compound & space group & method & remark & calculated band gap [eV] & experiment \\
\hline
Ta$_2$S$_9$ & P$\bar{1}$ & HSE06 & - & 1.8 & - \\
monoclinic Cs₃ErTe₃ & #12 & HSE06 & 4f levels left out & 2.9 & - \\
SrCaNi(PO$_4$)$_2$ & P$\bar{1}$ & r2SCAN+U & - & 3.7 & - \\
Mg$_2$HgN$_2$ & I4/mmm & HSE06 & - & 0.3 & - \\
BaPbO$_3$ & Imma & r2SCAN0 & - & 1.2 & - \\
half-Heusler ZrNiSn & - & HSE06 & - & 0.6 & band gap = 0.46 eV (activation of high-temperature resistivity) \\
Zn2GeS4 & I-4 & HSE06 & - & 3.1 & - \\
LiSnAs & P6$_3$mc & r2SCAN+rVV10 & - & 0.6 & - \\
ordered CuIn$_{0.5}$Al$_{0.5}$Se$_2$ & I$\bar{4}$ & r2SCAN+rVV10 & - & 0.7 & - \\
ordered Cd$_{0.2}$Zn$_{0.8}$S & P3m1 & HSE06 & - & 2.6 & Cd0.2Zn0.8S (alloy, F-43m): band gap = 3.25 eV (film, 190 nm, optical absorption) \\
Mn$_2$VO$_5$ & Pnma & HSE06 & - & 1.2 & - \\
CaMnO2Cl & C2/m & HSE06 & - & 2.9 & - \\